Computed values

Q: What does r2SCAN+rVV10 give for SbS24I3 (R3m)?
A: The ratio of bulk to shear moduli (K/G) is 1.73, the longitudinal wave velocity is 2.71 km/s, the transverse sound velocity is 1.55 km/s, the mean acoustic wave velocity is 1.72 km/s, the T_D is 169 K and the minimum lattice thermal conductivity is 0.35 W/m-K.

Task: estimate the r²SCAN result for Al3Ga3Zr2 (Pmmm) (remark: metallic, and in good metals electrons carry most of the heat).
Answer: ratio of bulk to shear moduli (K/G) 2.09, longitudinal wave velocity 5.49 km/s, transverse sound velocity 2.97 km/s, mean acoustic wave velocity 3.31 km/s, T_D 383 K and minimum lattice thermal conductivity 0.96 W/m-K

Q: What does r²SCAN give for Pt5Ti (Cmmm) (remark: metallic, and in good metals electrons carry most of the heat)?
A: The ratio of bulk to shear moduli (K/G) is 2.72, the longitudinal wave velocity is 4.52 km/s, the transverse sound velocity is 2.25 km/s, the mean acoustic wave velocity is 2.52 km/s, the T_D is 303 K and the minimum lattice thermal conductivity is 0.82 W/m-K.

Task: estimate the r²SCAN result for Cu2VNbSi4 (P4mm) (remark: metallic, and in good metals electrons carry most of the heat).
Answer: ratio of bulk to shear moduli (K/G) 1.49, longitudinal wave velocity 7.34 km/s, transverse sound velocity 4.37 km/s, mean acoustic wave velocity 4.84 km/s, T_D 608 K and minimum lattice thermal conductivity 1.6 W/m-K

Task: estimate the r²SCAN result for AlErGe (Cmcm) (remark: metallic, and in good metals electrons carry most of the heat).
Answer: ratio of bulk to shear moduli (K/G) 1.44, longitudinal wave velocity 4.85 km/s, transverse sound velocity 2.91 km/s, mean acoustic wave velocity 3.22 km/s, T_D 355 K and minimum lattice thermal conductivity 0.81 W/m-K

Q: What does r²SCAN give for In2AuBa8 (C2/m) (remark: metallic, and in good metals electrons carry most of the heat)?
A: The ratio of bulk to shear moduli (K/G) is 1.75, the longitudinal wave velocity is 2.30 km/s, the transverse sound velocity is 1.31 km/s, the mean acoustic wave velocity is 1.46 km/s, the T_D is 122 K and the minimum lattice thermal conductivity is 0.22 W/m-K.

Q: What does r²SCAN give for Ba2AgSi3 (Fddd)?
A: The ratio of bulk to shear moduli (K/G) is 1.40, the longitudinal wave velocity is 4.71 km/s, the transverse sound velocity is 2.85 km/s, the mean acoustic wave velocity is 3.15 km/s, the T_D is 314 K and the minimum lattice thermal conductivity is 0.65 W/m-K.

Q: What does r²SCAN give for SnGaMg (I4mm) (remark: metallic, and in good metals electrons carry most of the heat)?
A: The ratio of bulk to shear moduli (K/G) is 6.63, the longitudinal wave velocity is 3.37 km/s, the transverse sound velocity is 1.20 km/s, the mean acoustic wave velocity is 1.36 km/s, the T_D is 145 K and the minimum lattice thermal conductivity is 0.41 W/m-K.

Task: estimate the r²SCAN result for NbTiGe2As2 (P4mm) (remark: metallic, and in good metals electrons carry most of the heat).
Answer: ratio of bulk to shear moduli (K/G) 1.57, longitudinal wave velocity 5.90 km/s, transverse sound velocity 3.47 km/s, mean acoustic wave velocity 3.84 km/s, T_D 447 K and minimum lattice thermal conductivity 1.1 W/m-K

Q: What does r²SCAN give for Mg3NiAg2In3 (P-62m) (remark: metallic, and in good metals electrons carry most of the heat)?
A: The ratio of bulk to shear moduli (K/G) is 2.40, the longitudinal wave velocity is 4.08 km/s, the transverse sound velocity is 2.11 km/s, the mean acoustic wave velocity is 2.36 km/s, the T_D is 264 K and the minimum lattice thermal conductivity is 0.65 W/m-K.

Q: What does r²SCAN give for RhCa2 (C2/m) (remark: metallic, and in good metals electrons carry most of the heat)?
A: The ratio of bulk to shear moduli (K/G) is 2.24, the longitudinal wave velocity is 3.95 km/s, the transverse sound velocity is 2.09 km/s, the mean acoustic wave velocity is 2.34 km/s, the T_D is 233 K and the minimum lattice thermal conductivity is 0.51 W/m-K.

Task: estimate the r²SCAN result for RuPuB2 (Pnma) (remark: metallic, and in good metals electrons carry most of the heat).
Answer: ratio of bulk to shear moduli (K/G) 1.65, longitudinal wave velocity 5.38 km/s, transverse sound velocity 3.11 km/s, mean acoustic wave velocity 3.46 km/s, T_D 443 K and minimum lattice thermal conductivity 1.2 W/m-K

Task: estimate the r²SCAN result for MoPt9In2 (P4/mmm) (remark: metallic, and in good metals electrons carry most of the heat).
Answer: ratio of bulk to shear moduli (K/G) 2.88, longitudinal wave velocity 4.34 km/s, transverse sound velocity 2.12 km/s, mean acoustic wave velocity 2.38 km/s, T_D 281 K and minimum lattice thermal conductivity 0.75 W/m-K

Q: What does r²SCAN give for Sn6Mn4La (I-42m) (remark: metallic, and in good metals electrons carry most of the heat)?
A: The ratio of bulk to shear moduli (K/G) is 1.43, the longitudinal wave velocity is 3.50 km/s, the transverse sound velocity is 2.10 km/s, the mean acoustic wave velocity is 2.33 km/s, the T_D is 246 K and the minimum lattice thermal conductivity is 0.54 W/m-K.

Task: estimate the r²SCAN result for Cu3SbSe4 (I-42m).
Answer: ratio of bulk to shear moduli (K/G) 2.76, longitudinal wave velocity 4.10 km/s, transverse sound velocity 2.03 km/s, mean acoustic wave velocity 2.28 km/s, T_D 240 K and minimum lattice thermal conductivity 0.57 W/m-K
When it is measured, the longitudinal speed of sound is 3 km/s (298 K, ultrasound), the transverse speed of sound is 2.01 km/s (at room temperature, on a polycrystal of 96.6% density), the mean speed of sound is 2.256 km/s (polycrystal, 96.6% dense, 295 K, from measured longitudinal and transverse sound velocities) and the Debye temperature is 238 K (polycrystal, 96.6% dense, from elastic constants, from sound velocities measured at room temperature).

Q: What does r2SCAN+rVV10 give for PtGeTe4 (C2/m) (remark: metallic, and in good metals electrons carry most of the heat)?
A: The ratio of bulk to shear moduli (K/G) is 2.39, the longitudinal wave velocity is 3.22 km/s, the transverse sound velocity is 1.67 km/s, the mean acoustic wave velocity is 1.87 km/s, the T_D is 187 K and the minimum lattice thermal conductivity is 0.41 W/m-K.